{"formula": "TiHf₃N₄", "sg": "Pm3̄m", "case": "+1.5% uniaxial strain along [111]", "xc": "DFT-PBE", "average DOS within approximately ±0.2 eV of the Fermi level [states/eV per atom]": 0.398, "strain energy [meV atom⁻¹]": 2.234, "tension-positive uniaxial stress [GPa]": 4.818}
{"formula": "Ti5NbN6", "sg": "C2/m", "case": "+3% biaxial strain in the (001) plane", "xc": "DFT-PBE", "average DOS within approximately ±0.4 eV of the Fermi level [states/eV per atom]": 0.442}
{"formula": "WSnNa₆O₈", "sg": "P2", "case": "+1.2% biaxial strain in the (001) plane", "xc": "DFT-PBEsol", "lattice constant a [Å]": 5.516, "b lattice parameter [Å]": 6.680, "length of lattice vector c [Å]": 5.769, "crystallographic density D_x [g/cm3]": 4.719, "⟨d_NN⟩ [Å]": 2.094, "shortest O–neighbor distance in the first coordination shell [Å]": 1.845}
{"formula": "AlIn₃B₂N₆", "sg": "Cm", "xc": "DFT-HSE06", "calculated minimum vertical band gap [eV]": 1.727}
{"formula": "HfZr3O8", "sg": "Amm2", "case": "+0.5% biaxial strain in the (010) plane", "xc": "rSCAN", "m_e* [m_0]": 0.89}
{"formula": "Cd₂SSe", "sg": "R3m", "xc": "DFT-r2SCAN", "calculated E_g [eV]": 1.13}
{"formula": "Zr₂HfN₃", "sg": "P6̄m2", "case": "-0.5% biaxial strain in the (0001) plane", "xc": "DFT-PBEsol", "lattice constant a [Å]": 3.132, "length of lattice vector c [Å]": 16.31, "crystallographic density D_x [g/cm3]": 9.660, "⟨d_NN⟩ [Å]": 2.258, "shortest Hf–neighbor distance in the first coordination shell [Å]": 2.252, "d_max from Hf to its first coordination shell [Å]": 2.255}
{"formula": "sodium chromite (NaCrO₂)", "sg": "C2/m", "xc": "DFT-PBEsol", "average volume per atom [A^3/atom]": 10.0}
{"formula": "Hf₃C₂", "sg": "P6₃/mmc", "xc": "SCAN", "remark": "doubtful: it includes the strain energy of another functional's geometry", "heat of formation [eV atom⁻¹]": -0.86}
{"formula": "InPt₂YSb", "sg": "P4/nmm", "xc": "DFT-r2SCAN", "average DOS within approximately ±0.2 eV of the Fermi level [states/eV per atom]": 0.509}
{"formula": "TaMoN2", "sg": "P-6", "case": "+3% uniaxial strain along [11-20]", "xc": "DFT-PBE", "calculated E_g [eV]": 0.00}
{"formula": "YScN₂", "sg": "I4₁/amd", "case": "on the lattice of ScInN2", "xc": "DFT-PBEsol", "average DOS within approximately ±0.2 eV of the Fermi level [states/eV per atom]": 0.022}
{"formula": "marcasite-type RuSb2", "sg": "Pnnm", "experimental value": "volume 21.05 Å³/atom (diffraction)", "xc": "r²SCAN+rVV10", "average volume per atom [A^3/atom]": 21.3}
{"formula": "ZnCoTe₂", "sg": "P3̄m1", "case": "-0.75% uniaxial strain along [11-20]", "xc": "AM05", "average volume per atom [A^3/atom]": 19.5}
{"formula": "GeBi3SbS7", "sg": "P3m1", "xc": "optB88-vdW", "m_e* [m_0]": 0.24}
{"formula": "GaLaMg", "sg": "P6̄2m", "xc": "PBEsol+U", "remark": "doubtful", "average DOS within approximately ±0.2 eV of the Fermi level [states/eV per atom]": 0.354}